Computed values

At the rVV10 level, ZrMoS4 (space group P2/m) shows a cell volume per atom of 20 Å3/atom.
According to LDA, CaSnCl4 (space group P4/nmm) (at 3 GPa) has a computed smallest direct gap of 2.852 eV.
In the lab, VN (Fm-3m) shows a volume of 8.79 Å³/atom (diffraction). According to GFN1-xTB (tight binding), VN (vanadium nitride) (space group P6_3/mmc) has a cell volume per atom of 8 Å3/atom.
At the PBEsol level, Ge7Si (space group P3m1) shows a formation energy from the elements of 0.0 eV atom⁻¹.